{"compound": "Sb4S2TeSe3", "space_group": "Pm", "method": "rVV10", "average volume per atom [Å³ per atom]": 28.2}
{"compound": "NaCl-type tungsten mononitride", "method": "OFR2", "average volume per atom [Å³ per atom]": 10.2, "lab value": "WN (P-6m2): volume = 10.23 Å³/atom (diffraction)"}
{"compound": "Rb₂NaAgTiSe₄", "space_group": "#21", "system": "under an applied pressure of 8 GPa", "method": "r2SCAN+D3(BJ)-ATM", "average volume per atom [Å³ per atom]": 24.5}
{"compound": "MgZnSe2", "space_group": "P-4m2", "system": "+2.25% biaxial strain in the (001) plane", "method": "mBEEF", "average volume per atom [Å³ per atom]": 25.1}
{"compound": "ordered In₀.₅Ga₀.₅Te", "space_group": "#156", "system": "biaxial ε∥ = -2.4%, (0001) plane", "method": "r2SCAN+D3(BJ)", "average volume per atom [Å³ per atom]": 32.0}
{"compound": "Ta₂ZrTiN₄", "space_group": "#65", "method": "DFT (r2SCAN)", "average volume per atom [Å³ per atom]": 10.7}
{"compound": "Ag₂Cu₂TiTe₄", "space_group": "#121", "system": "biaxial ε∥ = -1.5%, (001) plane", "method": "r2SCAN+rVV10", "average volume per atom [Å³ per atom]": 25.7}
{"compound": "CoMn", "space_group": "#166", "method": "DFT (r2SCAN)", "average volume per atom [Å³ per atom]": 10.2}
{"compound": "1T-platinum disulfide", "system": "biaxial ε∥ = -3%, (101̄0) plane", "method": "HSE06+D3", "average volume per atom [Å³ per atom]": 17.8, "lab value": "unstrained PtS2 (P-3m1): volume = 18.26 Å³/atom (diffraction)"}
{"compound": "MgSeO4", "space_group": "I-4", "method": "DFT (r2SCAN)", "average volume per atom [Å³ per atom]": 18.5}
{"compound": "Rh₃Pd₃Zn₃In₂Ga", "space_group": "#35", "method": "hybrid DFT (HSE06)", "average volume per atom [Å³ per atom]": 14.9}
{"compound": "SrAu₃Zn₂", "space_group": "#191", "method": "DFT-PBEsol", "average volume per atom [Å³ per atom]": 19.5}
{"compound": "B2PN", "space_group": "I-42d", "method": "PET-OMAD-S (machine-learned potential)", "average volume per atom [Å³ per atom]": 8.5}
{"compound": "Sc3YO", "space_group": "Pm-3m", "system": "at 0.5 GPa", "method": "HSE12s", "average volume per atom [Å³ per atom]": 20.2}
{"compound": "SrCuInSe₃", "space_group": "#11", "method": "DFT-PBEsol", "average volume per atom [Å³ per atom]": 23.9}
{"compound": "Ge3PO4F3", "space_group": "P1", "method": "SevenNet-0 (machine-learned potential)", "average volume per atom [Å³ per atom]": 18.2}